{"compound": "Ga3NPAs", "space_group": "P3m1", "method": "GGA-PBE", "mean atomic volume [A^3/atom]": 18.8}
{"compound": "ZnCd2Te3", "space_group": "P3m1", "method": "LDA", "theoretical Eg^dir [eV]": 0.514}
{"compound": "BiNbO4", "space_group": "P-4m2", "method": "MACE-MPA-0+D3(BJ) (machine-learned potential)", "remark": "without LO-TO splitting", "highest-frequency Γ mode without LO–TO splitting [cm^-1]": 625, "experiment": "BiNbO4 (Pnna): highest zone-centre phonon = 894 cm⁻¹ (powder, Raman scattering at room temperature)"}
{"compound": "AlTi3C2 MAX phase", "system": "under biaxial strain of -3% in the (0001) plane, other dimensions fixed", "method": "GGA-PBEsol", "theoretical E_gap [eV]": 0.00, "experiment": "unstrained AlTi3C2 (MAX phase, P63/mmc): band gap = 0 eV (a metal, no gap)"}
{"compound": "Cs2SeBr6", "space_group": "Fm-3m", "system": "+1.2% uniaxial strain along [111]", "method": "HSE06@PBE", "theoretical Eg^dir [eV]": 3.130}
{"compound": "BiSe", "space_group": "P2_1/c", "method": "PBE+D3(BJ)", "formation energy from the elements [eV atom⁻¹]": -0.20, "experiment": "BiSe (P-3m1): formation enthalpy = -46.1 kJ/mol (298.15 K)"}
{"compound": "rutile (TiO2)", "system": "[110], [001] shear strain component = +1.8%", "method": "PET-OMAD-S+D3(BJ) (machine-learned potential)", "energy difference ΔE with respect to the unstrained lattice [meV per atom]": 1.229, "stress in shear [GPa]": 2.133}
{"compound": "TlDySeTe", "space_group": "R3m", "method": "HSEsol", "net spin moment [μB/atom]": 1.22}
{"compound": "BaO", "space_group": "Fm-3m", "system": "on the lattice of SrO", "method": "HSE06@PBE", "theoretical E_gap [eV]": 2.55, "experiment": "unstrained BaO (rocksalt, Fm-3m): band gap = 4.0 eV"}
{"compound": "MnCdSe2", "space_group": "Pm", "system": "(100) biaxial strain, ε = +2%", "method": "r²SCAN", "harmonic mean of the directional hole effective masses [mₑ]": 0.417, "maximum local spin moment [μB]": 4.402, "energy difference ΔE with respect to the unstrained lattice [meV per atom]": 5.616, "mean in-plane stress (negative in compression) [GPa]": 1.627}
{"compound": "ScLaO3", "space_group": "R-3c", "method": "LDA (VWN)", "theoretical E_gap [eV]": 3.99, "experiment": "ScLaO3 (Pnma): band gap = 6.0 eV (onset of optical conductivity)"}
{"compound": "V4MgO8", "space_group": "F-43m", "method": "revPBE", "remark": "doubtful: it includes the strain energy of another functional's geometry", "formation energy from the elements [eV atom⁻¹]": -2.23}